{"formula": "MoC", "sg": "P42mc", "xc": "DFT-r2SCAN", "magnetic moment [μ_B/atom]": 0.00}
{"formula": "Cu2GaAlS4", "sg": "I-4", "xc": "DFT-r2SCAN", "magnetic moment [μ_B/atom]": 0.00}
{"formula": "Y3ScO6", "sg": "R-3", "xc": "PBE0", "magnetic moment [μ_B/atom]": 0.00}
{"formula": "Cs4Li3MgSbTe3", "sg": "C2/m", "xc": "HSE06+D3", "magnetic moment [μ_B/atom]": 0.00}
{"formula": "CuYO3", "sg": "C2", "xc": "r2SCAN+U", "remark": "the magnetic order is undecided", "magnetic moment [μ_B/atom]": 0.02}
{"formula": "CrB-type CoZr", "xc": "r2SCAN+rVV10", "magnetic moment [μ_B/atom]": 0.00}
{"formula": "LiSr3AlAs2Se2", "sg": "P2/m", "xc": "r2SCAN+rVV10", "magnetic moment [μ_B/atom]": 0.00}
{"formula": "GaFe2B", "sg": "P-6m2", "xc": "DFT-r2SCAN", "magnetic moment [μ_B/atom]": 1.04}
{"formula": "Ti9Ni7O24", "sg": "P1", "xc": "r2SCAN+U", "remark": "the magnetic order is undecided", "magnetic moment [μ_B/atom]": 0.10}
{"formula": "V2Na4O7", "sg": "P212121", "xc": "DFT-r2SCAN", "magnetic moment [μ_B/atom]": 0.00}
{"formula": "In2NaO4", "sg": "Fd-3m", "xc": "DFT-r2SCAN", "magnetic moment [μ_B/atom]": 0.14}
{"formula": "ZrHf2Si2Se", "sg": "Pmmn", "xc": "DFT-r2SCAN", "magnetic moment [μ_B/atom]": 0.00}
{"formula": "CoTiLiGe", "sg": "F-43m", "xc": "DFT-r2SCAN", "magnetic moment [μ_B/atom]": 0.00}
{"formula": "LiSc5Hf2(AsO4)8", "sg": "I-42m", "xc": "DFT-r2SCAN", "magnetic moment [μ_B/atom]": 0.00}
{"formula": "RbIn2Te4", "sg": "P-1", "xc": "r2SCAN+rVV10", "magnetic moment [μ_B/atom]": 0.00}
{"formula": "BaVF7", "sg": "Pa-3", "xc": "DFT-r2SCAN", "magnetic moment [μ_B/atom]": 0.00}
{"formula": "Ca3SbO", "sg": "Pm-3m", "xc": "DFT-r2SCAN", "magnetic moment [μ_B/atom]": 0.00}
{"formula": "AgGaSi3H2Cl3", "sg": "C2/m", "xc": "DFT-r2SCAN", "magnetic moment [μ_B/atom]": 0.00}
{"formula": "MnSbF9", "sg": "P-3", "xc": "r2SCAN+rVV10", "magnetic moment [μ_B/atom]": 0.00}
{"formula": "Pd6YLa", "sg": "P4/mmm", "xc": "DFT-r2SCAN", "magnetic moment [μ_B/atom]": 0.00}
{"formula": "MnPdGe", "sg": "Ima2", "xc": "DFT-r2SCAN", "magnetic moment [μ_B/atom]": 1.25, "experiment": "MnPdGe (P-62m): saturation moment per atom 1.167 μB (powder, 6 K, saturation magnetization)"}
{"formula": "La(SH)2Cl", "sg": "P21/m", "xc": "r2SCAN+rVV10", "magnetic moment [μ_B/atom]": 0.00}
{"formula": "Sn4YTe2", "sg": "P-3m1", "xc": "DFT-r2SCAN", "magnetic moment [μ_B/atom]": 0.00}
{"formula": "CuBiF8", "sg": "P-1", "xc": "HSE06+D3", "remark": "the magnetic order is undecided", "magnetic moment [μ_B/atom]": 0.10}